First-principles data

formula, space group, system, experimental value, method, remark, result
SrCa3Bi6, C2, -, -, r2SCAN meta-GGA, -, longitudinal acoustic velocity (polycrystalline average) 2.897 km s⁻¹; isotropic aggregate V_S 1.479 km s⁻¹; Debye characteristic temperature from elastic data 153.4 K
AuPtBa2, Amm2, -, -, HSE06 hybrid DFT, -, ΔH_f -0.77 eV/atom
PbLi2GeTe2SSe, Cm, -, -, optPBE-vdW, doubtful, orientationally averaged effective hole mass (harmonic average) 0.550 m0
CuSrO2, Cmcm, biaxially strained by -3% in the (010) plane, "unstrained CuSrO2 (Cmcm): band gap 1.42 eV (single crystal, 300 K, polarized absorption)", HSE06 hybrid DFT, "doubtful: a missing or small moment may come from starting with too little spin, or none", computed energy band gap 0.00 eV
AuLaBaTe3, P21/m, -, -, GGA-PBEsol, -, ΔH_f -1.27 eV/atom
Al4MgY, F-43m, -, -, N12, -, density of states within about 0.2 eV of the Fermi energy 0.690 states/eV per atom
rhombohedral NbLiO3, R3c, [0001] axis strained uniaxially by -1.2%, "unstrained NbLiO3 (R-3): highest zone-centre phonon 738 cm⁻¹ (powder, Raman scattering)", GGA-PBEsol, without LO-TO splitting, maximum zone-center phonon frequency (no LO-TO splitting) 879 cm-1
RuTa5, C2/m, [010] axis strained uniaxially by +3%, -, r²SCAN+D3(BJ)+SOC, -, average volume per atom 17.1 A^3/atom
Al2AuZr2, P4/mbm, -, -, GGA-PBEsol, -, density of states within about 0.2 eV of the Fermi energy 0.367 states/eV per atom; Voigt–Reuss–Hill shear modulus 82.27 GPa; aggregate Young's modulus Y (VRH) 203.1 GPa; elastic constant C11 223.5 GPa; elastic constant C12 97.71 GPa; elastic constant C13 81.19 GPa
PtCo5, Cmmm, -, -, PET-OMat-S (machine-learned potential), -, ΔH_f -0.03 eV/atom
MoZn, P21/m, -, -, PET-MAD-S 1.6 (machine-learned potential), -, average volume per atom 14.7 A^3/atom
TiV2Ga4, I4/mmm, -, -, SG4, -, density of states within about 0.2 eV of the Fermi energy 0.395 states/eV per atom
Nb2InLuO8, Cm, -, -, GGA-PBEsol, -, average volume per atom 14.4 A^3/atom
Mg2SrAs2, I4/mmm, -, -, PBEsol+D3(BJ), -, ΔH_f -0.87 eV/atom
ZrS2, P63mc, -, ZrS2 (P-3m1): band gap 1.7 eV, DD-r²SCANH, -, computed energy band gap 1.85 eV
AlIn2P2As, I-4m2, "(001) plane strained biaxially by +1.6%, remaining dimensions unchanged", -, rSCAN, -, computed energy band gap 1.15 eV
GeSi3, P-4m2, at a pressure of 1 GPa, -, Tersoff (force field), -, average volume per atom 20.4 A^3/atom
Ba2MgInZn2Ga4, C222, "-1.5% biaxial strain in the (001) plane, other dimensions held", -, CHGNet 0.3.0 (machine-learned potential), -, E_strain 3.000 meV per atom; average of the two in-plane principal stresses (tension taken as positive) -1.322 GPa
Pd3O4, Cmmm, -, -, HSE12s, -, average volume per atom 12.2 A^3/atom
ReCuO4, I-4, -, -, GGA-PBEsol, -, lowest Γ-point phonon frequency excluding acoustic modes (imaginary reported as negative) 20.48 cm-1
LiNaGeF6, P312, -, -, GGA-PBEsol, -, Voigt–Reuss–Hill shear modulus 18.77 GPa; aggregate Young's modulus Y (VRH) 47.53 GPa; elastic constant C11 72.88 GPa; elastic constant C12 27.63 GPa; elastic constant C13 18.36 GPa
Al4GaAs3Sb2, R3m, -, -, DFT-LDA, -, average volume per atom 24.6 A^3/atom
fluorite-type Ga2Pt, -, [001] axis strained uniaxially by +2%, -, r2SCAN meta-GGA, -, basal-plane ρλ 8.400 10⁻¹⁶ Ω m²; product of resistivity and electron mean free path along the c direction 7.588 10⁻¹⁶ Ω m²; E_strain 0.720 meV per atom; σ_uniaxial (tensile > 0) 0.730 GPa
Ru2MgGe2, I4/mmm, -, -, GGA-PBEsol, -, lowest Γ-point phonon frequency excluding acoustic modes (imaginary reported as negative) 118.3 cm-1; phonon contribution to the basal-plane electrical resistivity at room temperature 21.57 μΩ·cm; phonon-limited electrical resistivity ρ_c at room temperature 41.34 μΩ·cm; electron-phonon coupling strength λ 0.164; mean free path l_e of conduction electrons at room temperature 16.54 nm
CsClF2, R-3m, -, -, GGA-PBEsol, without LO-TO splitting, maximum zone-center phonon frequency (no LO-TO splitting) 454 cm-1
VAu, P4/mmm, -, -, GGA-PBEsol, without LO-TO splitting, maximum zone-center phonon frequency (no LO-TO splitting) 235 cm-1
GeSi8C, R3m, lattice fixed to that of SnSi8C, -, rev-vdW-DF2, -, density of states within about 0.2 eV of the Fermi energy 0.049 states/eV per atom
chalcopyrite AlCuS2, -, at a pressure of 8 GPa, -, GGA-PBEsol, -, volumetric strain -7.167 %
NbTaHfSi6, P2, -, -, BEEF-vdW, -, computed energy band gap 0.00 eV
TiAgNaRb2Se4, C222, -, -, AM05, -, orientationally averaged effective hole mass (harmonic average) 0.945 m0; maximum zone-centre vibrational frequency of the computational cell 327.5 cm-1
NiCu3Ag2, P-3m1, +2% uniaxial strain along [0001], -, r²SCAN+SOC, -, density of states within about 0.2 eV of the Fermi energy 0.450 states/eV per atom; E_strain 2.944 meV per atom; σ_uniaxial (tensile > 0) 3.194 GPa
IrRh2Te3S6, C2/m, -, -, GGA-PBEsol, -, K_0 80 GPa